Calculated properties

YLuO3 (P3m1), (0001) plane strained biaxially by -3%
functional: PBE0@PBE
calculated minimum direct energy gap: 6.791 eV

PbTi2GeO6 (P4mm)
functional: HSE
calculated bandgap: 2.49 eV

Li3Fe3PdO8 (R-3m), (0001) plane strained biaxially by -1.6%
functional: r²SCAN
unit cell dimension a: 5.833 angstrom
unit cell dimension c: 14.64 angstrom
density ρ: 4.883 g/cm^3
mean nearest-neighbour (NN) spacing: 2.033 angstrom
minimum first-shell coordination distance d_min of Li: 2.133 angstrom
maximum first-shell bond length around lithium: 2.134 angstrom

Ti7NiSi8 (Cm), at a pressure of 16 GPa
functional: PET-OMat-S (machine-learned potential)
atomic volume: 13.4 Å³ per atom

Sc2MnFeO6 (Fm-3m)
functional: GGA-PBE
magnetization M: 0.51 Bohr magnetons per atom

Co4ZnGe3 (R3)
functional: MACE-MPA-0 (machine-learned potential)
C44: 74.72 GPa
Voigt-Reuss-Hill Poisson ratio ν_VRH: 0.291
isotropic aggregate V_P: 5.603 km s⁻¹
polycrystalline transverse sound velocity: 3.043 km s⁻¹
θ_D from the mean sound velocity: 436.3 K

hafnium nitride (P6_3/mmc)
functional: DFT-LDA
bulk elastic modulus: 298 GPa
lab value: HfN (Fm-3m): bulk modulus 260 GPa

tetragonal VIr
functional: revPBE
lowest optical phonon frequency at Γ (imaginary shown as negative): 163.4 1/cm